Simulation summary

Task: estimate the MGGAC result for RaSb2O6 in No. 162 (remark: doubtful).
Answer: hole mass (harmonic mean over directions) 1.958 m_e

Task: estimate the DFT-HSE06 result for Ru2CoPtNi2 in No. 99 (on the lattice of Fe2CoPtNi2).
Answer: density of states within about 0.2 eV of the Fermi level 0.576 states/eV per atom, spin polarisation near the Fermi level 11.78 % and largest spin moment on one atom 2.088 μB

Q: What does PET-OMAD-S+D3(BJ) (machine-learned potential) give for alpha-zinc phosphide (-1% biaxial strain in the (001) plane)?
A: The energy relative to the unstrained cell is 1.187 meV/atom and the mean in-plane stress, positive in tension is -1.119 GPa.

Q: What does DFT (LDA) give for MnFeGe2 in P4/mmm (-2.25% biaxial strain in the (100) plane, other dimensions held)?
A: The density of states within about 0.2 eV of the Fermi level is 0.828 states/eV per atom, the mean Fermi velocity is 2.929 10⁵ m/s, the spin polarisation near the Fermi level is -16.49 % and the largest spin moment on one atom is 0.428 μB.

Q: What does SevenNet-0 (machine-learned potential) give for In2Al3N3P2 in No. 160 (remark: doubtful: it relaxed to a cell whose proportions differ from the given one's by over 8%)?
A: The lowest optical phonon at the zone centre (negative if imaginary) is 32.56 cm⁻¹.

Experiment gives MnCoSi (Pnma) a = 5.819, b = 3.691, c = 6.853 Å (diffraction, on the paper's own axes).
Task: estimate the DFT-PBEsol result for orthorhombic MnCoSi in Pnma (+3% biaxial strain in the (001) plane).
Answer: lattice constant a 5.787 Å, lattice constant b 3.723 Å, lattice constant c 6.652 Å, density 6.580 g/cm³, mean distance to the nearest neighbour 2.317 Å and shortest distance from Si to its first shell of neighbours 2.232 Å

Task: estimate the DFT-HSE06 result for Ta3Ti2W3 in No. 71 (-0.8% uniaxial strain along [001]).
Answer: volume 16.8 Å³/atom

Q: What does DFT-PBEsol give for Np2Ni2In in No. 127 (remark: not the ground state)?
A: The lattice constant a is 7.023 Å, the lattice constant c is 3.727 Å, the density is 12.76 g/cm³, the mean distance to the nearest neighbour is 2.723 Å, the shortest distance from In to its first shell of neighbours is 2.735 Å and the longest distance from In to its first shell of neighbours is 2.735 Å.